[BLYP+D3(BJ)] Au1 C2 Cs1 [P4_2/mmc] (remark: without LO-TO splitting): highest phonon wavenumber at q = 0 (without LO–TO splitting) = 1986 1/cm; vs lab value: Au1 C2 Cs1 (P4/mmm): highest zone-centre phonon 1993 cm⁻¹ (powder, Raman)
[MACE-MPA-0 (machine-learned potential)] Fe5Pt4Ni [Pmmm] (remark: without LO-TO splitting): highest phonon wavenumber at q = 0 (without LO–TO splitting) = 225 1/cm
[PET-OMat-S (machine-learned potential)] PtRu8 [I4/mmm] (remark: without LO-TO splitting): highest phonon wavenumber at q = 0 (without LO–TO splitting) = 236 1/cm
[PBEsol] Al2 In3 P1 Sb4 [Cm] (remark: without LO-TO splitting): highest phonon wavenumber at q = 0 (without LO–TO splitting) = 388 1/cm
[PBEsol] C2 Si1 Ti3 V1 [Cmcm] (remark: without LO-TO splitting): highest phonon wavenumber at q = 0 (without LO–TO splitting) = 650 1/cm
[rVV10] Ba1 Sr1 Te4 Tl4 [P2/m] (remark: without LO-TO splitting): highest phonon wavenumber at q = 0 (without LO–TO splitting) = 116 1/cm
[PBEsol] Bi2CN2O2 [P-3m1] (remark: without LO-TO splitting): highest phonon wavenumber at q = 0 (without LO–TO splitting) = 2052 1/cm
[PBEsol] Cd1 Hg5 S2 Te4 [P3m1] (remark: without LO-TO splitting): highest phonon wavenumber at q = 0 (without LO–TO splitting) = 256 1/cm
[r2SCAN+D3(BJ)] C10H6O6 [C2/c] (remark: without LO-TO splitting): highest phonon wavenumber at q = 0 (without LO–TO splitting) = 3296 1/cm
[r2SCAN] Co2 Fe1 S4 [C2/m] (remark: doubtful: it relaxed to a cell whose proportions differ from the given one's by over 8%; without LO-TO splitting): highest phonon wavenumber at q = 0 (without LO–TO splitting) = 392 1/cm
[SevenNet-l3i5 (machine-learned potential)] KBe2BO3H2 [R32] (remark: doubtful: it relaxed to a cell whose proportions differ from the given one's by over 8%; without LO-TO splitting): highest phonon wavenumber at q = 0 (without LO–TO splitting) = 2060 1/cm
[MACE-MPA-0 (machine-learned potential)] Hf1 Li8 Mn3 [P3m1] (remark: not the ground state; without LO-TO splitting): highest phonon wavenumber at q = 0 (without LO–TO splitting) = 516 1/cm
[PET-OMat-S (machine-learned potential)] IrNiCu2 [C2/m] (remark: without LO-TO splitting): highest phonon wavenumber at q = 0 (without LO–TO splitting) = 254 1/cm
[PBEsol] Al1 As1 In1 P1 [Pmm2], +3% strain along [001], no Poisson relaxation (remark: without LO-TO splitting): highest phonon wavenumber at q = 0 (without LO–TO splitting) = 380 1/cm
[PBEsol] Ti5WRu4 [P4/mmm] (remark: without LO-TO splitting): highest phonon wavenumber at q = 0 (without LO–TO splitting) = 366 1/cm
[SevenNet-l3i5 (machine-learned potential)] Cu2 Sc3 Si4 [C2/m] (remark: without LO-TO splitting): highest phonon wavenumber at q = 0 (without LO–TO splitting) = 395 1/cm
[MACE-MPA-0 (machine-learned potential)] Au1 La1 Se2 [Pnnm] (remark: without LO-TO splitting): highest phonon wavenumber at q = 0 (without LO–TO splitting) = 215 1/cm
[PBEsol] Mg2 N3 Ta1 [C2/c] (remark: without LO-TO splitting): highest phonon wavenumber at q = 0 (without LO–TO splitting) = 800 1/cm
[PET-OMat-S+D3(BJ) (machine-learned potential)] La2 N2 Se2 Sn1 [I4/mmm] (remark: without LO-TO splitting): highest phonon wavenumber at q = 0 (without LO–TO splitting) = 676 1/cm
[HSE06] PdIr2Si2 [P-3m1] (remark: without LO-TO splitting): highest phonon wavenumber at q = 0 (without LO–TO splitting) = 362 1/cm
[MACE-MPA-0 (machine-learned potential)] Au3 In2 Pd2 [C2/m] (remark: without LO-TO splitting): highest phonon wavenumber at q = 0 (without LO–TO splitting) = 145 1/cm
[EAM (force field)] TaWCo3Ni3 [Amm2] (remark: without LO-TO splitting): highest phonon wavenumber at q = 0 (without LO–TO splitting) = 300 1/cm
[PET-OMat-S (machine-learned potential)] Gd1 O4 Sb1 [P2/c] (remark: without LO-TO splitting): highest phonon wavenumber at q = 0 (without LO–TO splitting) = 698 1/cm
[MACE-MPA-0 (machine-learned potential)] Bi2 Fe1 O6 Ru1 [P4/mmm] (remark: without LO-TO splitting): highest phonon wavenumber at q = 0 (without LO–TO splitting) = 636 1/cm